Computed values

| Compound | Symmetry | System | Functional | Remark | Result | lab value |
|---|---|---|---|---|---|---|
| Cu₂ZnSnS₄ | #82 | neutral vacant copper site (VCu) (site 1 of 2), 32-atom cell, μi = μi(pure element) | PET-MAD-S 1.6 (machine-learned potential) | - | formation energy 0.68 eV | - |
| sanmartinite (ZnWO₄) | - | (001) facet, t_film = 7.5 Å | PET-OMAD-S (machine-learned potential) | - | E_surf 1.16 J/m² | - |
| Mn₂SbBi | #187 | (112̄0) facet, t_film = 6.3 Å | GGA-PBE | - | E_surf 0.86 J/m² | - |
| Th₂Cu | - | film, in (101) orientation,, ca. 9 Å thick, outermost copper exchanged for zinc | r²SCAN | - | density of states N(E) averaged over approximately EF ± 0.2 eV 1.258 states/eV per atom | - |
| chalcopyrite CuGaSe₂ | - | (110) facet, t_film = 10.1 Å | GGA-PBE | - | avg. NN distance rNN 2.405 Å; separation of the film's two opposite outermost atomic planes 8.794 Å; separation of the closest pair of atoms 2.343 Å | - |
| Ag₆InGa | #123 | - | GGA-PBE | - | calculated E_gap 0.00 eV | - |
| TiSiC₂ | #156 | (112̄0) facet, t_film = 8.1 Å | HSE03 | - | ionisation energy 4.61 eV | - |
| half-Heusler VCoSb | - | tantalum dopant on a vanadium site (Ta_V), substituted fraction x = 1/8 | vdW-DF-cx | doubtful | density of states N(E) averaged over approximately EF ± 0.4 eV 0.939 states/eV per atom; spin polarisation of the electronic states near the Fermi level 85.66 % | - |
| LuNi₂B₂C | #139 | - | GGA-PBE | doubtful: it includes the strain energy of another functional's geometry | formation energy from the elements -0.51 eV/atom | - |
| BaCuRuAs₂ | #119 | (100) facet, t_film = 4.1 Å | r²SCAN+rVV10 | - | density of states N(E) averaged over approximately EF ± 0.2 eV 0.646 states/eV per atom | - |
| AgCu₂Sn | #38 | - | PBE+D2 | - | density of states N(E) averaged over approximately EF ± 0.4 eV 0.264 states/eV per atom | - |
| WMoSeTe₃ | #156 | neutral vacant tellurium site (VTe) (site 3 of 3), 24-atom cell, μi = μi(pure element) | GGA-PBE | doubtful: it includes the strain energy of another functional's geometry | formation energy 2.03 eV | - |
| α-quartz GeO₂ | #152 | - | GGA-PBEsol | - | mean atomic volume 13.6 Å^3/atom | volume 13.53 Å³/atom (diffraction) |
| Mo₂Si₃C₅ | #44 | - | r²SCAN | - | mean atomic volume 11.5 Å^3/atom | - |
| rock-salt ZrN | Fm-3m | (001) surface, 4.6 Å film | rev-vdW-DF2 | - | density of states N(E) averaged over approximately EF ± 0.2 eV 0.506 states/eV per atom | - |
| HfZrTi₂S₈ | #6 | copper dopant on a titanium site (CuTi) (site 1 of 2), substituted fraction x = 1/4 | GGA-PBE | doubtful: it includes the strain energy of another functional's geometry | energy of substitution 5.27 eV | - |
| GaAs | - | - | GFN1-xTB (tight binding) | - | Voigt–Reuss–Hill shear modulus 26.63 GPa; VRH Young's modulus 69.06 GPa; elastic constant C11 82.69 GPa; elastic constant C12 43.63 GPa; elastic constant C44 32.77 GPa; Hill-averaged Poisson ratio 0.297 | shear modulus 46.6 GPa, Young's modulus 117 GPa, C11 118.8 GPa (single crystal, 293 K, ultrasonic), C12 53.72 GPa (β-ZnS type, single crystal, 298 K), C44 59.4 GPa (zinc blende), Poisson's ratio 0.24 |
| delta-Pd₂Al₃ | - | (0001) facet, t_film = 20.9 Å | r²SCAN | doubtful: it includes the strain energy of another functional's geometry | E_surf 1.58 J/m² | - |
| beta-MoSi₂ | - | neutral interstitial hydrogen (Hᵢ), 27-atom cell, Si-rich growth conditions | GGA-PBE | - | formation energy 1.96 eV | - |
| cubic antiperovskite Na₃OCl | - | - | DFT-LDA | - | calculated largest energy gap near the Fermi level 2.191 eV; calculated occupied-unoccupied gap 2.191 eV | - |
| monoclinic NaOH | - | neutral vacant sodium site (VNa), 24-atom supercell | PBE+D3(BJ) | doubtful: the moment doesn't fit the electron count, so bands are partly filled on this k-mesh | total magnetization of the cell 0.677 μB; highest spin magnetic moment among all atomic sites 0.178 μB | - |
| InAl₄Sb₅ | #44 | (100) facet, t_film = 6.7 Å | GGA-PBE | - | ionisation energy 4.88 eV | - |
| Sn2SiGeO8 | Immm | - | PBEsol+D3(BJ) | - | hole effective mass (harmonic mean over directions) 1.335 m0; enthalpy of mixing ΔH_mix from the Cmmm end members SnGeO₄ and SnSiO₄ 3.819 meV atom⁻¹ | - |
| ZnCdSe₂ | #160 | (112̄0) facet, t_film = 6.2 Å | GGA-PBEsol | - | avg. NN distance rNN 2.451 Å; separation of the film's two opposite outermost atomic planes 4.645 Å; separation of the closest pair of atoms 2.381 Å | - |